{"formula": "In6P3AsSb2", "sg": "P3m1", "xc": "PBEsol", "mean atomic volume [Å^3/atom]": 28.8}
{"formula": "AuC2N3", "sg": "Cmcm", "xc": "HSE06+D3", "mean atomic volume [Å^3/atom]": 15.2}
{"formula": "BiScS3", "sg": "P21/m", "xc": "r2SCAN", "remark": "doubtful: two programs disagree under PBEsol", "mean atomic volume [Å^3/atom]": 25.8}
{"formula": "LuSbTe", "sg": "I4/mmm", "xc": "HSE06", "mean atomic volume [Å^3/atom]": 27.2}
{"formula": "Sc2In3AlN6", "sg": "C2/m", "xc": "PET-OMAD-S (machine-learned potential)", "mean atomic volume [Å^3/atom]": 11.4}
{"formula": "Rb2KIrBr6", "sg": "Fm-3m", "xc": "HSE06", "mean atomic volume [Å^3/atom]": 35.0}
{"formula": "MnIn", "sg": "Pm-3m", "xc": "HSE06", "remark": "not the ground state", "mean atomic volume [Å^3/atom]": 20.8}
{"formula": "AgSn4", "sg": "I4/mmm", "xc": "HSE06", "mean atomic volume [Å^3/atom]": 25.0}
{"formula": "Ba3PdO4", "sg": "I4/mmm", "xc": "r2SCAN", "mean atomic volume [Å^3/atom]": 18.1}
{"formula": "CaMgSi3", "sg": "Pmn21", "xc": "LDA", "mean atomic volume [Å^3/atom]": 21.8}
{"formula": "Nb2TiSiC4", "sg": "P3m1", "xc": "HSE06", "mean atomic volume [Å^3/atom]": 12.8}
{"formula": "Ba2AuCuP2", "sg": "P-6m2", "xc": "HSE06", "mean atomic volume [Å^3/atom]": 24.7}
{"formula": "NaCl", "case": "under biaxial strain of +2.4% in the (110) plane", "observed": "unstrained NaCl (Fm-3m): volume = 22.19 Å³/atom (diffraction)", "xc": "rSCAN", "mean atomic volume [Å^3/atom]": 22.2}
{"formula": "LaAuGa2", "sg": "R-3m", "case": "under biaxial strain of +1.5% in the (0001) plane", "xc": "HSE06", "mean atomic volume [Å^3/atom]": 22.7}
{"formula": "Rb2NbMnF6", "sg": "Fm-3m", "xc": "HSE06", "mean atomic volume [Å^3/atom]": 16.3}
{"formula": "TiNb2Mo3", "sg": "Cmmm", "xc": "HSE06", "mean atomic volume [Å^3/atom]": 16.2}
{"formula": "Ag2PbBr4", "sg": "C2/m", "case": "under biaxial strain of +1.5% in the (010) plane", "xc": "HSE06", "mean atomic volume [Å^3/atom]": 34.9}
{"formula": "Ca4TeSeF4", "sg": "Cmmm", "xc": "PET-OMAD-S (machine-learned potential)", "mean atomic volume [Å^3/atom]": 18.0}
{"formula": "LiNaAlGaS4", "sg": "I-4", "xc": "optB86b-vdW", "mean atomic volume [Å^3/atom]": 21.4}
{"formula": "BeHg3S4", "sg": "P-43m", "xc": "r2SCAN", "mean atomic volume [Å^3/atom]": 22.5}
{"formula": "Cd2AsI", "sg": "I-42d", "xc": "HISS", "mean atomic volume [Å^3/atom]": 33.7}
{"formula": "K2ThCu2S4", "sg": "C2/m", "case": "under an applied pressure of 3 GPa", "xc": "PBEsol", "mean atomic volume [Å^3/atom]": 21.0}
{"formula": "Pb4CdSe2Te3", "sg": "R3m", "xc": "rev-vdW-DF2", "mean atomic volume [Å^3/atom]": 30.9}
{"formula": "Si3C", "sg": "P3m1", "case": "under an applied pressure of 10 GPa", "xc": "GFN1-xTB (tight binding)", "mean atomic volume [Å^3/atom]": 15.1}
{"formula": "AuAsTe4", "sg": "C2/m", "case": "uniaxial [100] strain of +1.5%", "xc": "WC", "mean atomic volume [Å^3/atom]": 27.0}
{"formula": "AlPS3Se", "sg": "P1", "case": "+1.6% biaxial strain in the (001) plane", "xc": "r2SCAN", "mean atomic volume [Å^3/atom]": 24.2}
{"formula": "TiNb3B4", "sg": "Cm", "xc": "SevenNet-l3i5 (machine-learned potential)", "mean atomic volume [Å^3/atom]": 11.3}
{"formula": "Ta2Si", "sg": "I4/mcm", "case": "uniaxial [100] strain of -1.2%", "xc": "HISS", "mean atomic volume [Å^3/atom]": 15.8}
{"formula": "NiAu", "sg": "P4/nmm", "xc": "HSE06", "remark": "doubtful: the cell isn't fully relaxed", "mean atomic volume [Å^3/atom]": 14.9}
{"formula": "ScSbSe", "sg": "P4/nmm", "case": "uniaxial [001] strain of +4.5%", "xc": "HSE06", "mean atomic volume [Å^3/atom]": 24.7}
{"formula": "CuCdAlS3", "sg": "Cm", "xc": "LDA", "mean atomic volume [Å^3/atom]": 19.6}
{"formula": "InAl2P2Bi", "sg": "I-4m2", "xc": "PBEsol", "mean atomic volume [Å^3/atom]": 25.5}